First-principles data

1. monoclinic Ga2Ge2O7 (space group C2/m): HSE06 calculated direct band gap 4.58 eV, bandgap calculated with spin–orbit coupling (SOC) 4.46 eV
2. cubic Ho3YN4 (space group Pm-3m): HSE06 (remark: 4f levels left out) calculated direct band gap 0.95 eV
3. trigonal Zr2N2S (space group P-3m1): HSE06 calculated direct band gap 2.61 eV, bandgap calculated with spin–orbit coupling (SOC) 1.42 eV; vs experimental value: Zr2N2S (P63/mmc): optical gap = 2.9 eV (film, nanostructure, 99 nm, ellipsometry)
4. orthorhombic barium digermanate (space group Cmce): HSE06 calculated direct band gap 3.91 eV, bandgap calculated with spin–orbit coupling (SOC) 3.91 eV
5. orthorhombic Ca3BiSb (space group Pmmn): HSE06 calculated direct band gap 1.08 eV, bandgap calculated with spin–orbit coupling (SOC) 0.82 eV, calculated smallest direct gap including spin–orbit coupling (SOC) 0.88 eV
6. orthorhombic TlBaVO4 (space group Pnma): HSE06 calculated direct band gap 4.90 eV, bandgap calculated with spin–orbit coupling (SOC) 4.54 eV, calculated smallest direct gap including spin–orbit coupling (SOC) 4.76 eV
7. monoclinic SbClF3 (space group Pm): r2SCAN+rVV10 calculated direct band gap 3.49 eV, bandgap calculated with spin–orbit coupling (SOC) 3.25 eV
8. tetragonal Na2EuP4O12 (space group P4/nbm): r²SCAN calculated direct band gap 0.62 eV
9. triclinic KMn(HSO4)(SO4)·2H2O (space group P1): r2SCAN+U calculated direct band gap 4.71 eV
10. rhombohedral FrBiO3 (space group R-3): HSE06 calculated direct band gap 2.38 eV, bandgap calculated with spin–orbit coupling (SOC) 2.30 eV, calculated smallest direct gap including spin–orbit coupling (SOC) 2.31 eV
11. Na2CePrS4 (space group P2/m): HSE06 (remark: 4f levels left out) calculated direct band gap 2.82 eV
12. monoclinic Bi3AuS5 (space group C2/m): HSE06 calculated direct band gap 0.45 eV, bandgap calculated with spin–orbit coupling (SOC) 0.13 eV, calculated smallest direct gap including spin–orbit coupling (SOC) 0.13 eV
13. monoclinic Sr3AtO7 (space group Cm): HSE06 calculated direct band gap 2.24 eV, bandgap calculated with spin–orbit coupling (SOC) 2.16 eV
14. triclinic ZnV2O2F8 (space group P-1): HSE06 calculated direct band gap 5.36 eV, bandgap calculated with spin–orbit coupling (SOC) 5.33 eV
15. Y6CrGe2S14 (space group P1): HSE06 calculated direct band gap 1.74 eV
16. In2SiF6 (space group Fm-3m): HSE06 calculated direct band gap 4.69 eV, bandgap calculated with spin–orbit coupling (SOC) 4.66 eV
17. cubic Fr2TlCuF6 (space group Fm-3m): HSE06 calculated direct band gap 2.03 eV, bandgap calculated with spin–orbit coupling (SOC) 2.00 eV
18. monoclinic Ag2TcCl4F2 (space group C2/m): r2SCAN+rVV10 calculated direct band gap 1.45 eV
19. Rb2PuF5 (space group Pnma): r2SCAN+U calculated direct band gap 2.08 eV, bandgap calculated with spin–orbit coupling (SOC) 1.92 eV
20. monoclinic Tl2BrF3 (space group C2/m): HSE06 calculated direct band gap 2.83 eV, bandgap calculated with spin–orbit coupling (SOC) 2.65 eV, calculated smallest direct gap including spin–orbit coupling (SOC) 2.78 eV
21. orthorhombic vanadium(III) metaphosphate (space group P212121): HSE06 calculated direct band gap 3.43 eV
22. monoclinic Rb2Sr2TeO6 (space group C2/m): HSE06 calculated direct band gap 4.03 eV, bandgap calculated with spin–orbit coupling (SOC) 3.97 eV, calculated smallest direct gap including spin–orbit coupling (SOC) 4.03 eV
23. monoclinic Ag2CdGaF8 (space group P2/m): HSE06 calculated direct band gap 0.97 eV
24. triclinic C13H10Cl2O3 (space group P-1): HSE06 calculated direct band gap 3.85 eV, bandgap calculated with spin–orbit coupling (SOC) 3.84 eV